Task: estimate the DFT-r2SCAN result for TiRu4Al3 [I4/mmm, #139].
Answer: cell volume per atom 13.6 Å^3/atom

Q: What does PET-OMat-S (machine-learned potential) give for CaAl2O4 [P2_1/m, #11] (+2.4% uniaxial strain along [100])?
A: The energy relative to the unstrained structure is 6.673 meV atom⁻¹ and the uniaxial stress (tension positive) is 8.236 GPa.

Q: What does DFT-PBEsol give for Mg2HgO3 [P4/nmm, #129]?
A: The cell volume per atom is 11.4 Å^3/atom.

Task: estimate the DFT-HSE06 result for ordered GaP0.25As0.25Sb0.5 [P-4m2, #115].
Answer: calculated band gap 0.73 eV

Q: What does OFR2 give for B3AsPSb [Cm, #8]?
A: The cell volume per atom is 14.3 Å^3/atom.

Q: What does MACE-MPA-0 (machine-learned potential) give for NiTe [R3m, #160] (on the lattice of PdTe)?
A: The wavenumber of the lowest-lying optical phonon at the Brillouin zone centre (negative if imaginary) is 67.41 cm-1.

Q: What does DFT-PBEsol give for Si6GeCSn4 [C2, #5] (+1.2% biaxial strain in the (001) plane) (remark: without LO-TO splitting)?
A: The top zone-centre optical mode is 570 cm-1.

Task: estimate the OFR2 result for LaCo2PtAl2 [Cccm, #66].
Answer: cell volume per atom 16.0 Å^3/atom

Q: What does HSE12s give for YMn2GeSi [I4mm, #107]?
A: The net magnetic moment μ is 1.62 μB/atom.

Task: estimate the DFT-r2SCAN result for Li6S2Se [I4/mmm, #139] (+1.5% biaxial strain in the (001) plane, other dimensions held).
Answer: calculated lowest direct bandgap 3.943 eV

Q: What does DFT-HSE06 give for NaCO3 [R-3c]?
A: The formation enthalpy is -1.22 eV atom⁻¹.

Q: What does WC give for Cr2Co [Fd-3m, #227] (-1.5% biaxial strain in the (111) plane) (remark: doubtful: the average over energy may be far from the value at the Fermi level itself, and can even change the other way)?
A: The density of electronic states g(E) within roughly 0.2 eV on either side of the Fermi level is 1.065 states/eV per atom.

Task: estimate the PBEsol+U result for MgFeF6 [R-3, #148].
Answer: spin polarization ratio near the Fermi energy 100 % and largest local spin magnetic moment μ_spin 3.777 μB

Q: What does DFT-PBEsol give for ordered Ga0.125Al0.875N [Cmmm, #65] (+2% biaxial strain in the (001) plane)?
A: The wavenumber of the lowest-lying optical phonon at the Brillouin zone centre (negative if imaginary) is 164.9 cm-1, the average κ_L at 300 K is 21.30 W/mK and the average lattice thermal conductivity of the isotopically pure crystal at 300 K is 21.37 W/mK.

Q: What does vdW-DF-cx give for LaSb2O4Br [P4/mmm, #123]?
A: The directionally averaged hole effective mass (harmonic mean) is 0.700 mₑ, the modulus of rigidity (Hill average) is 42.42 GPa, the Young's modulus (Voigt–Reuss–Hill average) is 107.6 GPa, the elastic stiffness coefficient c11 is 168.0 GPa and the elastic stiffness coefficient c12 is 81.46 GPa.

Q: What does DFT-r2SCAN give for YNbO4 [P2/c, #13]?
A: The cell volume per atom is 12.2 Å^3/atom.
In the lab, YNbO4 (C2/c) shows a volume of 12.36 Å³/atom (diffraction).

Task: estimate the DFT-HSE06 result for TiPtHg [P4/nmm] (+3.6% shear strain between [100] and [001]).
Answer: calculated band gap 0.00 eV

Task: estimate the DFT-PBEsol result for ordered Cd0.75Hg0.25SbAs [R3m, #160] (+1.5% biaxial strain in the (0001) plane).
Answer: density of electronic states g(E) within roughly 0.4 eV on either side of the Fermi level 0.392 states/eV per atom and direction-averaged in-plane stress σ_ip (positive for tension) 1.209 GPa

Q: What does DFT-PBEsol give for Zr4C3O [Cmmm] (on the lattice of Ti4C3O)?
A: The room-temperature resistivity is 8.8 micro-ohm cm.

Task: estimate the DFT-HSE06 result for AgLa2Y [I-4m2, #119] (on the lattice of MgLa2Y).
Answer: avg. Fermi velocity v_F 2.567 10⁵ m/s

Task: estimate the r2SCAN+D4 result for CsAlSe2 [Ama2, #40].
Answer: calculated band gap 3.25 eV

Task: estimate the DFT-r2SCAN result for AgAu [Pmma, #51].
Answer: cell volume per atom 17.4 Å^3/atom

Q: What does DFT-PBEsol give for InGa2PAs2 [I-4m2, #119] (remark: without LO-TO splitting)?
A: The top zone-centre optical mode is 334 cm-1.

Q: What does r2SCAN+rVV10 give for ZrReS2Te2 [P3m1, #156]?
A: The volumetric mass density is 6.903 g/cc, the mean NN distance is 2.588 Å, the unit cell dimension a is 3.583 Å, the cell parameter along the c axis is 12.91 Å and the mean Re-site bond distance (CN = 6) is 2.572 Å.